Calculated properties

[HSE06] γ-InSe: calculated smallest valence-to-conduction band separation at the same k-point = 1.15 eV, calculated band gap with SOC = 1.12 eV; vs experimental value: smallest direct gap = 1.35 eV (rhombohedral), band gap = 1.35 eV (layered bulk crystal, polytype not specified, optical transmission)
[HSE06] orthorhombic potassium titanium nitride (K3Ti3N5) (Cmc21, orthorhombic): calculated smallest valence-to-conduction band separation at the same k-point = 2.95 eV, ρ = 3.17 g/cc, decomposition energy ΔE_d (compound minus competing phases) = 13 meV atom⁻¹
[HSE06] tetragonal CdK4SF4 (I4/mmm, tetragonal): calculated smallest valence-to-conduction band separation at the same k-point = 2.40 eV, calculated band gap with SOC = 0.97 eV
[r2SCAN+rVV10] orthorhombic Si2CO2 (Cmc21, orthorhombic): calculated smallest valence-to-conduction band separation at the same k-point = 3.92 eV
[PBE0] rhombohedral SrSiF6 (R-3, rhombohedral): calculated smallest valence-to-conduction band separation at the same k-point = 10.28 eV, ρ = 2.92 g/cc
[r2SCAN] monoclinic lanthanum yttrium iridium oxide (LaYIrO5) (C2/m, monoclinic): calculated smallest valence-to-conduction band separation at the same k-point = 0.11 eV
[r2SCAN+rVV10] monoclinic MgSi2Se5 (C2/m, monoclinic): calculated smallest valence-to-conduction band separation at the same k-point = 2.79 eV
[HSE06] TbH3 (Pmmn) (remark: 4f levels left out): calculated smallest valence-to-conduction band separation at the same k-point = 1.84 eV
[r2SCAN+U] tetragonal MnSr3AsF5 (P4/nmm, tetragonal): calculated smallest valence-to-conduction band separation at the same k-point = 1.65 eV
[r2SCAN+rVV10] triclinic tin tungsten oxide (SnWO5) (P1, triclinic): calculated smallest valence-to-conduction band separation at the same k-point = 2.86 eV
[r2SCAN+rVV10] tetragonal manganese zinc gallium phosphide (MnZn2Ga2P4) (I-42m, tetragonal): calculated smallest valence-to-conduction band separation at the same k-point = 1.01 eV
[HSE06] triclinic nickel scandium oxide (NiSc2O5) (P-1, triclinic): calculated smallest valence-to-conduction band separation at the same k-point = 2.02 eV, ρ = 4.20 g/cc
[r2SCAN+U] triclinic nickel iron hafnium oxide (NiFeHfO5) (P-1, triclinic): calculated smallest valence-to-conduction band separation at the same k-point = 1.29 eV
[HSE06] Cd2SeI2 (P-3m1): calculated smallest valence-to-conduction band separation at the same k-point = 2.08 eV, calculated band gap with SOC = 1.53 eV
[HSE06] Sb2O3 (Fd-3m): calculated smallest valence-to-conduction band separation at the same k-point = 4.35 eV; vs experimental value: Sb2O3 (Pccn): optical gap = 3.32 eV (taking the transition as direct, at an unstated temperature, by diffuse reflectance, on a powder)
[r2SCANh] monoclinic barium samarium oxide (Ba3Sm4O9) (C2/m, monoclinic) (remark: 4f levels left out): calculated smallest valence-to-conduction band separation at the same k-point = 3.91 eV, calculated band gap with SOC = 3.77 eV
[HSE06] triclinic rubidium mercury oxide (RbHg2O2) (P-1, triclinic): calculated smallest valence-to-conduction band separation at the same k-point = 2.78 eV, calculated band gap with SOC = 2.53 eV
[HSE06] trigonal mercury arsenide (HgAs2) (P-3m1, trigonal): calculated smallest valence-to-conduction band separation at the same k-point = 1.31 eV
[HSE06] rhombohedral bismuth scandium oxide (Bi3ScO6) (R-3, rhombohedral): calculated smallest valence-to-conduction band separation at the same k-point = 3.62 eV
[r2SCAN] orthorhombic barium manganese scandium sulfide (BaMnSc2S5) (Cmc21, orthorhombic): calculated smallest valence-to-conduction band separation at the same k-point = 1.23 eV
[r2SCAN+rVV10] PbPtS3 (Pnma): calculated smallest valence-to-conduction band separation at the same k-point = 0.81 eV
[HSE06] cubic Be4SiN4 (P-43m, cubic): calculated smallest valence-to-conduction band separation at the same k-point = 4.46 eV
[HSE06] BiRhO3 (R3c): calculated smallest valence-to-conduction band separation at the same k-point = 2.36 eV
[r2SCAN] AuGeNbO5 (P3): calculated smallest valence-to-conduction band separation at the same k-point = 0.84 eV
[HSE06] Tc(NH3)2O(OH)2 (C2): calculated smallest valence-to-conduction band separation at the same k-point = 2.60 eV
[HSE06] trigonal copper iron oxide (CuFeO2) (P3221, trigonal): calculated smallest valence-to-conduction band separation at the same k-point = 2.05 eV, ρ = 4.53 g/cc, decomposition energy ΔE_d (compound minus competing phases) = 116 meV atom⁻¹; vs experimental value: CuFeO2 (delafossite, R-3m): density = 5.41 g/cm³ (natural mineral)
[HSE06] rhombohedral cobalt aluminum oxide (CoAl3O6) (R32, rhombohedral): calculated smallest valence-to-conduction band separation at the same k-point = 4.50 eV, ρ = 4.64 g/cc, decomposition energy ΔE_d (compound minus competing phases) = 30 meV atom⁻¹
[r2SCAN+rVV10] orthorhombic zirconium tin oxide (Zr2SnO6) (Pbcn, orthorhombic): calculated smallest valence-to-conduction band separation at the same k-point = 4.08 eV
[r2SCAN] CuIn2Si2N5 (R-3m): calculated smallest valence-to-conduction band separation at the same k-point = 0.66 eV
[r2SCAN+rVV10] triclinic bismuth indium tungsten selenide (BiInWSe5) (P-1, triclinic): calculated smallest valence-to-conduction band separation at the same k-point = 0.35 eV
[r2SCAN+U] Cu3HgO4 (P-1): calculated smallest valence-to-conduction band separation at the same k-point = 1.36 eV
[r2SCAN] tetragonal copper fluoride (CuF) (I4/mmm, tetragonal): calculated smallest valence-to-conduction band separation at the same k-point = 1.64 eV